Simulation summary

ordered PtSb0.5As0.5 in P-6m2, +2% equibiaxial strain in (0001), other strain components zero / DFT-PBEsol (remark: doubtful: the average over energy may be far from the value at the Fermi level itself, and can even change the other way) / electronic DOS in a window of about ±0.2 eV centered on the Fermi energy 0.483 states/eV per atom
Si5GeN8 in Cc, +1% biaxial strain in the (001) plane / DFT-r2SCAN / electron effective mass m* 0.49 mₑ
WNb6 in Fmmm / PET-OMat-S (machine-learned potential) (remark: without LO-TO splitting) / ω_max(Γ) 196 cm-1
Ag2AuBi in F-43m / DFT-PBEsol / volume 20 Å³ per atom
W3GeSi5 in Imm2 / DFT-PBE / maximum distance from Ge to its first-shell neighbors 2.690 Å
nevskite (BiSe) in P-3m1, -4.5% biaxial strain parallel to (0001) / revPBE+D3(BJ) / calculated electronic band gap 0.0 eV
BaBi2HfO6 in R32 / MACE-MPA-0 (machine-learned potential) / ΔEf -2.1 eV atom⁻¹
ordered Sn0.5Ge0.5 in P63/mmc / DFT (LDA) / ΔEf 0.2 eV atom⁻¹
In3GaAsSb3 in Pmm2, +0.8% uniaxial strain along [010] / DFT-PBEsol / length of lattice vector a 4.454 Å / unit-cell edge length b 4.503 Å / cell length c 12.59 Å / theoretical density 5.620 g/cm3 / average nearest-neighbor distance 2.709 Å / minimum first-shell coordination distance d_min of Sb 2.677 Å
GaB2N2P in P3m1, 16 GPa / DFT-PBEsol / electron effective mass m* 0.41 mₑ
Mn2PtPd5 in P4/mmm, +1.6% equibiaxial strain in (110), other strain components zero / DFT-PBEsol / net spin moment 1.1 μB per atom
cubic perovskite GeTiO3 / DFT-PBE / electron effective mass m* 0.28 mₑ
ordered ZrS0.5Se1.5 in P3m1 / rev-vdW-DF2 (remark: doubtful: the gap is so narrow that the bands may be inverted) / electron effective mass m* 0.46 mₑ
WMoS2Se2 in P3m1 / optB88-vdW (remark: doubtful: the gap is so narrow that the bands may be crossed or inverted) / calculated electronic band gap 0.1 eV [expt.: WMoS2Se2 (alloy, P63/mmc): optical gap 1.74 eV (nanostructure, UV-Vis absorbance)]
GeSe, freestanding sheet / DFT-PBEsol (remark: without LO-TO splitting) / ω_max(Γ) 239 cm-1
Cr3MnSi4 in R3, -0.8% biaxial strain parallel to (0001) / DFT-PBE (remark: doubtful) / maximum local spin moment 0.885 μ_B
PbHfO2F2 in R3m / DFT-PBE / theoretical density 8.837 g/cm3 / average nearest-neighbor distance 2.186 Å / length of lattice vector a 3.791 Å / cell length c 20.64 Å / average distance from the Pb site to its 8 nearest neighbors 2.678 Å
YBiSbO4Br in I4/mmm, -0.75% biaxial strain parallel to (001) / PET-OMat-S (machine-learned potential) / energy difference ΔE with respect to the unstrained lattice 1.378 meV per atom / mean in-plane stress σ∥ (positive = tensile) -1.718 GPa
ZrPtSe4 in P2/m / PET-OMAD-S+D3(BJ) (machine-learned potential) / wavenumber of the lowest-lying optical phonon at the Brillouin zone centre (negative if imaginary) -91.79 cm-1
zinc-blende BN, 3 GPa / DFT-r2SCAN / length of lattice vector a 3.604 Å / theoretical density 3.521 g/cm3 / average nearest-neighbor distance 1.561 Å [expt.: BN (cubic, F-43m) at ambient pressure: a = 3.616 Å (300 K); BN (zincblende, F-43m) at ambient pressure: density 3.45 g/cm³ (experimental, not X-ray)]
TaTiO4 in Cmmm / DFT-PBE / maximum distance from Ta to its first-shell neighbors 2.033 Å
BaCoOSe in Cmcm, +1.2% biaxial strain parallel to (001) / DFT-PBEsol / length of lattice vector a 4.088 Å / unit-cell edge length b 12.96 Å / cell length c 6.078 Å / theoretical density 6.009 g/cm3 / average nearest-neighbor distance 2.278 Å / minimum first-shell coordination distance d_min of Se 2.419 Å
LiCaMg2 in P4/mmm, +3.6% equibiaxial strain in (001), other strain components zero / PBE+D3(BJ) (remark: doubtful) / energy difference ΔE with respect to the unstrained lattice 11.43 meV per atom
alpha-NaS / PBE+D3 / calculated minimum direct band gap 1.689 eV
FeNi3 in Cmmm, on the lattice of PdNi3 / DFT-PBEsol / average nearest-neighbor distance 2.532 Å / average distance from the Fe site to its 12 nearest neighbors 2.539 Å
Pb3STe2 in I4/mmm, +1.6% equibiaxial strain in (001), other strain components zero / DFT (LDA) / electron effective mass m* 0.15 mₑ
TaTe4 in P4/mcc / DFT-PBEsol / single-crystal elastic constant C44 11.15 GPa
V3PtZn8 in P4/mmm / MACE-MPA-0 (machine-learned potential) (remark: not the ground state) / ΔEf -0.1 eV atom⁻¹
TiNbGe2 in Cmmm, 2.5 GPa / DFT-r2SCAN / electronic DOS in a window of about ±0.2 eV centered on the Fermi energy 0.476 states/eV per atom / average electron speed at the Fermi level 4.436 10⁵ m/s
Na4SiGeO6 in Cm / PBEsol+D3(BJ)-ATM / volume 13 Å³ per atom
Al3As2Sb in Imm2 / DFT-PBE / calculated electronic band gap 1.1 eV
CaH2 in Fm-3m / DFT-PBE / wavenumber of the lowest-lying optical phonon at the Brillouin zone centre (negative if imaginary) 651.9 cm-1